Calculated properties

DFT (r2SCAN) run on orthorhombic PdSn, biaxial ε_∥ = -2%, (100) plane (remark: doubtful) finished: energy relative to the unstrained structure = 5.110 meV atom⁻¹
MS2 run on ordered Hf0.5Ti0.5Se2 (Cmmm) finished: density of states within about 0.2 eV of the Fermi energy = 0.098 states/eV per atom
DFT-PBE run on AsTaTe4 (Cmmm), pressurized to 2 GPa finished: longest As–neighbour distance in the first coordination sphere = 2.879 Å, ΔV/V = -3.763 %
DFT-PBEsol run on ordered Ga0.625Al0.375As0.25Sb0.75 (Pm) finished: shortest As nearest-neighbour distance = 2.480 Å, longest As–neighbour distance in the first coordination sphere = 2.536 Å
PET-OMat-S (machine-learned potential) run on Ta3W3N4 (P4mm) finished: average volume per atom = 11.9 A^3/atom
DFT-PBEsol run on Ag4SrSe2I2 (P4/mmm) (remark: without LO-TO splitting) finished: highest Γ-point phonon frequency = 198 cm⁻¹
PET-OMat-S (machine-learned potential) run on wurtzite InP (P63mc), under +6.75% shear between [11-20] and [1-100] finished: energy relative to the unstrained structure = 11.51 meV atom⁻¹, shear component of the stress tensor = 2.069 GPa
DFT-PBEsol run on YFe3 (R-3m), biaxially strained by +2% in the (0001) plane, cell otherwise fixed finished: calculated band gap = 0.00 eV
DFT (r2SCAN) run on TiMo4Cr3N8 (P3m1), -4.5% biaxial strain in the (0001) plane, other dimensions held finished: density of states within about 0.4 eV of the Fermi energy = 0.448 states/eV per atom, energy relative to the unstrained structure = 107.6 meV atom⁻¹, mean in-plane stress σ_∥ (positive = tensile) = -45.52 GPa
DFT-PBEsol run on Ta2O5 (Pmm2), +3% biaxial strain in the (001) plane finished: calculated band gap = 1.79 eV; vs observed: unstrained Ta2O5 (phase not stated): band gap 4.0 eV
DFT (r2SCAN) run on ordered AlP0.2As0.8 (Cm) finished: crystallographic density D_x = 3.457 g/cm³, average distance from each atom to its closest neighbor = 2.424 Å, unit-cell edge length a = 13.21 Å, b-axis length = 3.986 Å, c-axis length = 9.758 Å, conventional unit-cell parameter β = 119.5 degrees
EAM (force field) run on hcp Ag finished: Voigt–Reuss–Hill shear modulus = 30.08 GPa, VRH Young's modulus = 82.36 GPa, stiffness matrix element C11 = 152.5 GPa, stiffness matrix element C12 = 92.86 GPa, stiffness matrix element C13 = 68.85 GPa, stiffness matrix element C33 = 177.9 GPa; vs observed: Ag (Fm-3m): shear modulus 27 GPa; Ag (fcc, Fm-3m): Young's modulus 80 GPa (293 K)
DFT-PBE run on LiMgF3 (Pm-3m) finished: average volume per atom = 9.6 A^3/atom
DFT-PBE run on PtCu5 (Pmmm) finished: formation energy per atom = -0.06 eV per atom
PET-OMat-S (machine-learned potential) run on Ba2Pd4PBi3 (P4mm) (remark: without LO-TO splitting) finished: highest Γ-point phonon frequency = 257 cm⁻¹
PBE+D3(BJ) run on BaSeS (Cc) finished: average volume per atom = 31.5 A^3/atom
DFT-PBE run on CdHgZnTe3 (P3m1) (remark: doubtful) finished: stiffness matrix element C44 = 12.69 GPa, polycrystalline Poisson's ratio ν (Hill average) = 0.329, speed of sound (longitudinal, polycrystalline) = 2.982 km s⁻¹, aggregate shear-wave velocity V_S = 1.504 km s⁻¹, θ_D from the mean sound velocity = 154.8 K
DFT-PBEsol run on In2O3 (P3121), biaxial ε_∥ = +0.5%, (11-20) plane finished: average volume per atom = 12.3 A^3/atom; vs observed: unstrained In2O3 (R-3c): volume 12.61 Å³/atom (diffraction)
DFT (r2SCAN) run on SnPt2Se6, sheet, in the unit cell of SnPt2S6 finished: E_vac − E_VBM = 5.39 eV
DFT-PBEsol run on VOTe (Cmmm) finished: magnetic moment = 0.44 μB per atom
DFT-PBE run on Ta3Hf5Si8 (Pmm2) finished: average volume per atom = 17.2 A^3/atom
DFT-PBE run on Sn (Ia-3) finished: density of states within about 0.2 eV of the Fermi energy = 0.273 states/eV per atom
DFT (LDA) run on PbGe9 (Imm2) (remark: doubtful) finished: density of states within about 0.2 eV of the Fermi energy = 0.064 states/eV per atom
DFT-PBEsol run on Pt2CuIn (P4/mmm) finished: unit-cell edge length a = 4.009 Å, c-axis length = 3.779 Å, crystallographic density D_x = 15.55 g/cm³, average distance from each atom to its closest neighbor = 2.754 Å